DFT results

RbScSeS [Pm, monoclinic] (3/3 SL) was studied in DFT-r2SCAN, where its mean atomic volume equals 26.0 A^3/atom. LaCuAuGaGe [P$\bar{4}$m2, tetragonal] (2/2 SL) was studied in DFT-PBEsol, where its mean atomic volume equals 19.1 A^3/atom. Within DFT-r2SCAN, NbNi$_2$ [Immm, orthorhombic] is found to have a mean atomic volume of 12.8 A^3/atom. Hf$_2$Pd$_2$Ni$_2$ZnGa [P$\bar{4}$m2, tetragonal] (1/1 SL) was studied in MACE-MPA-0 (machine-learned potential), where its mean atomic volume equals 15.3 A^3/atom. Within DFT-r2SCAN, Pb$_2$Si$_5$Ge$_5$ [P$\bar{1}$, triclinic] (2/2 SL) is found to have a mean atomic volume of 24.1 A^3/atom. Within DFT-PBEsol, Y$_2$CdZn [Pmma, orthorhombic] is found to have a mean atomic volume of 23.4 A^3/atom. Within DFT-PBEsol, HfZrGe4 [Amm2] (1 + 1 superlattice) is found to have a mean atomic volume of 17.6 A^3/atom. Within DFT-HSE06, InS [Fm$\bar{3}$m, cubic] is found to have a mean atomic volume of 22.3 A^3/atom. In experiments on InS (Pnnm), the volume is 23.29 Å³/atom (diffraction).